Simulation summary

| Compound | Space group | System | Theory | Remark | Result | expt. |
|---|---|---|---|---|---|---|
| AgInTe2 | P-4m2 | at 1 GPa | DFT-PBE | - | theoretical energy band gap 0.0 eV | AgInTe2 (I-42d) at ambient pressure: band gap = 0.95 eV (300 K, thermal gap) |
| In3AlN4 | No. 6 | -2.25% [010] uniaxial strain | DFT-PBE | - | maximum first-shell bond length around indium 2.239 Å; mean transverse normal strain 0.610 % | - |
| Ti3Ta2Nb2N7 | No. 160 | external pressure of 12 GPa | rSCAN | - | electronic DOS in a window of about ±0.4 eV centered on the Fermi energy 0.390 states/eV per atom | - |
| MgLaYO4 | I4mm | - | MS2 | - | CBM effective mass 0.53 m0 | - |
| CoCu2 | No. 139 | under biaxial strain of +2% in the (110) plane | vdW-DF-cx | - | theoretical energy band gap 0.0 eV | - |
| Pb2ZrSnO6 | No. 160 | external pressure of 5 GPa | HSE06@PBE | - | theoretical energy band gap 4.1 eV | - |
| MnS | R-3m | +3.6% biaxial strain in the (0001) plane, other dimensions held | DFT-PBEsol | - | net magnetic moment μ 0.0 Bohr magnetons per atom | - |
| Na2CuF4 | No. 14 | - | PBE+D3 | doubtful | direction-averaged hole mass mh (harmonic mean) 7.918 m0 | - |
| BeZn2S2Se | No. 156 | - | PBEsol+D3(BJ) | doubtful | CBM effective mass 0.19 m0 | - |
| ZrN (zirconium(III) nitride) | No. 194 | under biaxial strain of -4.5% in the (0001) plane | PET-OMat-S (machine-learned potential) | - | volume 11 Å3/atom | unstrained ZrN (Fm-3m): volume = 11.99 Å³/atom (diffraction) |
| Ni2AsSb | No. 187 | external pressure of 4 GPa | DFT-PBE | - | lowest q = 0 optical phonon frequency ν_opt (minus sign if imaginary) 124.5 1/cm | - |
| ZnBi2TiO6 | P4mm | - | SevenNet-0 (machine-learned potential) | - | enthalpy of formation -1.8 eV atom⁻¹ | - |
| HfTaN2 | No. 123 | - | DFT-r2SCAN | - | volume 11 Å3/atom | - |
| Ga7AlAs6Sb2 | No. 6 | - | MACE-MPA-0 (machine-learned potential) | - | B0 57 GPa | - |
| ReSSe | - | two-dimensional crystal | revPBE | - | lowest q = 0 optical phonon frequency ν_opt (minus sign if imaginary) 150.0 1/cm | - |
| TiP | P63/mmc | - | DFT-PBEsol | doubtful: it includes the strain energy of another functional's geometry | enthalpy of formation -1.3 eV atom⁻¹ | formation enthalpy = -283 kJ/mol (hexagonal, 298 K) |
| SiO2 (silicon(IV) oxide) | No. 139 | external pressure of 6 GPa | DFT-r2SCAN | - | CBM effective mass 0.63 m0 | SiO2 (amorphous): electron mass = 0.5 m_e (film, tunnelling effective mass, thermally grown thin oxide, Fowler-Nordheim tunnelling) |
| PbB2GeO6 | No. 148 | under biaxial strain of +3% in the (0001) plane, other dimensions fixed | DFT-PBEsol | - | average nearest-neighbour interatomic distance 1.573 Å; d_min(B–first shell) 1.395 Å; maximum first-shell bond length around boron 1.395 Å | - |
| RuCu2Al | F-43m | - | DFT-PBE | - | lowest q = 0 optical phonon frequency ν_opt (minus sign if imaginary) 165.2 1/cm | - |
| Ru2GeSi | P21 | -3% biaxial strain in the (001) plane | SevenNet-l3i5+D3(BJ) (machine-learned potential) | - | volume 13 Å3/atom | - |
| FePt3Ni2 | Pmmm | - | DFT-PBE | - | maximum first-shell bond length around nickel 2.717 Å | - |
| Cu2CdTiS4 | No. 121 | - | DFT-PBEsol | - | volume 20 Å3/atom | - |
| Sn2SSe | No. 31 | - | DFT-PBEsol | - | lattice parameter along the a axis 4.066 Å; b 11.31 Å; cell parameter along the c axis 4.282 Å; mass density 5.878 g/cc; average nearest-neighbour interatomic distance 2.685 Å | - |
| Ge (germanium) | No. 194 | - | DFT-r2SCAN | without LO-TO splitting | highest Γ-point phonon frequency 104 1/cm | highest zone-centre phonon = 299 cm⁻¹ (4-layer polytype, powder, Raman) |
| anti-CdI2-type disilver oxide | - | - | DFT-r2SCAN | - | total density of states (TDOS) at EF 0.622 states/eV per atom; Fermi velocity averaged over the Fermi surface 3.726 10⁵ m/s | - |
| Mo3CrN4 | P2/m | - | LAK | doubtful | net magnetic moment μ 0.2 Bohr magnetons per atom | - |
| α-BeCl2 | Ibam | - | PET-OMAD-S+D3(BJ) (machine-learned potential) | - | B0 13 GPa | - |
| Sb2RuCoO6 | No. 99 | external pressure of 1 GPa | DFT-r2SCAN | - | net magnetic moment μ 0.4 Bohr magnetons per atom | - |
| Y3Al2 | No. 136 | uniaxial [001] strain of +2.4%, laterally clamped | DFT-PBE | - | average nearest-neighbour interatomic distance 3.013 Å; d_min(Y–first shell) 3.088 Å; maximum first-shell bond length around yttrium 3.945 Å | - |
| MnPd | No. 194 | - | DFT-PBEsol | not the ground state | net magnetic moment μ 2.1 Bohr magnetons per atom | - |
| HfGeSn3S5Se5 | No. 156 | using the HfZrSn3S5Se5 cell parameters | PBE+D3(BJ) | - | average nearest-neighbour interatomic distance 2.615 Å; mean Ge-site bond distance (CN = 6) 2.517 Å | - |
| NbSi2C2Sn | No. 44 | external pressure of 3 GPa | AM05 | - | electronic DOS in a window of about ±0.2 eV centered on the Fermi energy 0.442 states/eV per atom | - |